Computed values

* hexagonal AlNaNH (#186): GGA-PBEsol εs 7.9
* tetragonal RuSrBa2S6 (#87): r²SCAN net magnetization 0.00 μB per atom
* monoclinic BiYK2Te4 (#10): PET-OMat-S (machine-learned potential) lowest optical phonon frequency at Γ (imaginary shown as negative) 38.61 1/cm
* tetragonal RhTa2 (#140): PET-OMat-S (machine-learned potential) volume 17.3 Å³ per atom
* Au, uniaxial strain ∥ [111]: +0.75%: r²SCAN DOS within ~0.2 eV of EF 0.270 states/eV per atom, ⟨vF⟩ 14.26 10⁵ m/s, Drude ħω_p (rms average over x, y and z) 9.170 eV, ωp (basal plane) 9.188 eV, Drude plasma energy ħω_p along the c axis 9.134 eV, mean ρ0 × λ over crystal directions 8.476 10⁻¹⁶ Ω m² [observed: unstrained Au (Fm-3m): plasma energy = 9.03 eV, plasma energy = 9.03 eV (Drude fit by eye to infrared optical constants)]
* Mg3CdS4 (P-4m2): SG4 volume 23.0 Å³ per atom
* ScZrSi2As2 (P4mm): r²SCAN+SOC DOS within ~0.2 eV of EF 0.498 states/eV per atom
* tetragonal PdHf2Sb3 (#115): r²SCAN formation energy from the elements -0.54 eV atom⁻¹
* trigonal V2TiSiC4 (#156): rSCAN calculated energy gap 0.00 eV
* orthorhombic AlZn2PdLa (#44): HSE elastic-constant Debye temperature TD 238.7 K
* orthorhombic Al2ScB2N5 (#44), using the GaAl2B2N5 cell parameters: HSE (remark: without LO-TO splitting) top zone-centre optical mode 1013 1/cm
* K3NaN4I2 (Cm): optB88-vdW formation energy from the elements -0.84 eV atom⁻¹
* In2Ga2TiN5 (R3m): TASK DOS within ~0.2 eV of EF 0.072 states/eV per atom, spin polarization near the Fermi level 65.76 %, highest spin magnetic moment among all atomic sites 0.642 μ_B
* SrCaAuSb (F-43m), -0.75% uniaxial strain along [100]: GGA-PBEsol (remark: without LO-TO splitting) top zone-centre optical mode 156 1/cm
* orthorhombic Sn3Co6V2Ti (#71), at 16 GPa: GGA-PBEsol net magnetization 0.60 μB per atom
* orthorhombic In3Ba2Si (#38): r²SCAN volume 33.6 Å³ per atom